Simulation summary

1. θ-Al2O3 in C2/m, -0.8% biaxial strain in the (001) plane: GGA-PBE effective mass of electrons 0.38 m_e
2. B20 CoSi, biaxial ε_∥ = -4.5%, (001) plane: LDA E_strain 68.40 meV/atom, average in-plane stress (tensile positive) -24.89 GPa
3. Ti8N5 in P-4m2, biaxial ε_∥ = +0.75%, (100) plane: LDA D(E) averaged from about 0.4 eV below to about 0.4 eV above E_F 0.571 states/eV per atom
4. NbMoCo6 in P4/mmm: GGA-PBEsol total magnetic moment per atom 0.04 μ_B/atom
5. PbSiGe2 in P-4m2: MACE-MPA-0 (machine-learned potential) (remark: without LO-TO splitting) highest optical phonon frequency at Γ 275 cm^-1
6. BaCdAsF in P4/nmm, uniaxially strained by +3% along [001]: GGA-PBEsol cell parameter a 4.346 Å, lattice constant c 9.693 Å, ρ_calc 6.234 g/cm3, average nearest-neighbor distance ⟨d_NN⟩ 2.705 Å, minimum distance from Ba to its nearest neighbors 2.640 Å, maximum first-shell bond length around barium 2.640 Å [expt.: unstrained BaCdAsF (P4/nmm): a = 4.401 Å (powder)]
7. ZrV2W3 in Cmmm: SevenNet-l3i5 (machine-learned potential) volume 16.4 Å3/atom
8. Ca2PbH6 in P-3m1: GGA-PBE G_H 23.66 GPa, E_Hill 58.66 GPa, c11 69.15 GPa, c12 19.92 GPa, c13 22.69 GPa, c33 69.21 GPa
9. FeGa3 in P42/mnm, keeping the IrGa3 lattice: GGA-PBEsol calculated direct gap E_g,dir 0.681 eV
10. Mg2GeTiO6 in Cc, keeping the Mg2GeSiO6 lattice: LDA orientationally averaged effective hole mass (harmonic average) 2.894 m_e
11. Al3NP2 in P3m1, biaxial ε_∥ = +3%, (0001) plane: SevenNet-l3i5+D3(BJ) (machine-learned potential) (remark: without LO-TO splitting) highest optical phonon frequency at Γ 634 cm^-1
12. TiIr2NbO8 in Cmmm, at 12 gigapascals: PET-OMAD-S (machine-learned potential) volume 10.4 Å3/atom
13. SnGe in I-4m2, -1% biaxial strain in the (110) plane: GFN1-xTB (tight binding) E_strain 2.245 meV/atom, average in-plane stress (tensile positive) -1.833 GPa
14. Ba2BiTaO6 in Pmm2, keeping the Pb2BiTaO6 lattice: GGA-PBE calculated VBM–CBM gap 1.65 eV [expt.: Ba2BiTaO6 (R-3): band gap 3.2 eV (film, 40 nm, optical absorption)]
15. Y2TaNbO8 in C2, uniaxially strained by +0.75% along [001]: r²SCAN orientationally averaged effective hole mass (harmonic average) 1.790 m_e
16. CdHgBeTe3 in P3m1, +1.5% uniaxial strain along [1-100]: PBE+D3(BJ) volume 30.5 Å3/atom
17. monoclinic HfO2: GGA-PBE calculated direct gap E_g,dir 4.102 eV [expt.: smallest direct gap 5.61 eV (monoclinic, powder, 300 K, diffuse reflectance)]
18. YLiOTe in P3m1: GGA-PBE formation enthalpy -1.88 eV/atom
19. hexagonal MgB2: PET-OMAD-S (machine-learned potential) G_H 121.8 GPa, E_Hill 288.7 GPa, c11 442.8 GPa, c12 77.43 GPa, c13 16.32 GPa, c33 305.4 GPa [expt.: shear modulus 115.3 GPa (ceramic, resonant ultrasound spectroscopy), Young's modulus 385 GPa (single crystal, 60 mN load, inclusion grains in sintered sample, nanoindentation)]
20. KLaMg2O4 in P4/mmm, +1.5% biaxial strain in the (001) plane: GGA-PBEsol (remark: doubtful) orientationally averaged effective hole mass (harmonic average) 1.591 m_e
21. RuCu in P-6m2: GGA-PBEsol D(E) averaged from about 0.2 eV below to about 0.2 eV above E_F 1.240 states/eV per atom, average Fermi velocity 3.659 10⁵ m/s
22. 3R-MoS2 in R3m, at 2 GPa: TPSS calculated direct gap E_g,dir 1.838 eV
23. Cu4NH in P-43m: PBE+D3 (remark: without LO-TO splitting) highest optical phonon frequency at Γ 1345 cm^-1
24. TiNbGe2Si2 in F222, uniaxially strained by +2% along [010]: PET-MAD-S 1.6 (machine-learned potential) volume 15.3 Å3/atom
25. CdF2, ultrathin sheet, biaxial in-plane strain ε = +3%: LDA IP 8.69 eV
26. In2GaAs3 in Imm2: PBE+D3(BJ) formation enthalpy -0.21 eV/atom
27. TiMoSi4 in F222, uniaxially strained by -1% along [100]: GGA-PBEsol cell parameter a 4.606 Å, lattice parameter b 8.190 Å, lattice constant c 8.540 Å, ρ_calc 5.282 g/cm3, average nearest-neighbor distance ⟨d_NN⟩ 2.502 Å, minimum distance from Ti to its nearest neighbors 2.534 Å
28. h-BN, +3% [0001] uniaxial strain, lateral dimensions fixed: r2SCAN+rVV10 average nearest-neighbor distance ⟨d_NN⟩ 1.444 Å, minimum distance from B to its nearest neighbors 1.444 Å, maximum first-shell bond length around boron 1.444 Å
29. GaSb in I-4m2, -1.5% uniaxial strain along [110]: GGA-PBEsol lowest zone-center optical phonon frequency (negative if imaginary) 54.79 cm^-1
30. CaSrSn2O6 in P4/mmm: LDA formation enthalpy -2.49 eV/atom
31. HfW2CrN2 in P4mm: rSCAN D(E) averaged from about 0.2 eV below to about 0.2 eV above E_F 0.343 states/eV per atom
32. Ni4Au5Sn3 in P3m1: GGA-PBEsol volume 16.0 Å3/atom